First-principles data

compound & symmetry & theory & mean atomic volume [Å³/atom] & experimental value \\
\hline
TlAlO2 & Pna21 & r2SCAN & 15.1 & TlAlO2 (R-3m): volume = 14.90 Å³/atom (diffraction) \\